DFT results

kagome-staircase Ni3V2O8 | HSEsol | elastic stiffness constant C33 256 GPa | elastic stiffness constant C44 68.0 GPa | elastic stiffness constant C66 74.4 GPa
LiF | PBEsol | ΔHf -2.96 eV per atom; vs measured: formation enthalpy = -616.9 kJ/mol, or -3.197 eV/atom (298 K, NIST-JANAF thermochemical tables)
blue gold (AuIn2), at the r2SCAN geometry | RPA | bulk modulus 68 GPa
olivine Mg2SiO4, at the r2SCAN geometry | an optimally tuned hybrid | calculated energy band gap 8.65 eV; vs measured: optical gap = 7.5 eV (forsterite, single crystal, onset of absorption, possibly excitonic, band gap may be higher, optical transmission)
trigonal TlAgSe2 (space group P-31m) | PBE+D3 | magnetic moment 0.00 μB/atom
orthorhombic YAlO3 (space group Pnma) | rev-vdW-DF2 | orientation-averaged shear modulus G 120 GPa | E_iso 299 GPa | isotropic Poisson's ratio 0.248 | elastic stiffness constant C11 302 GPa | elastic stiffness constant C12 128 GPa | elastic stiffness constant C13 120 GPa
sillenite Bi12TiO20, at the r2SCAN geometry | r2SCAN0 | calculated minimum direct band gap 4.94 eV
monoclinic YCd4O(BO3)3 (space group Cm) | r2SCAN+rVV10 | unit-cell parameter a 7.898 Å | unit-cell edge length b 15.661 Å | c-axis lattice parameter 3.476 Å | β 99.82 deg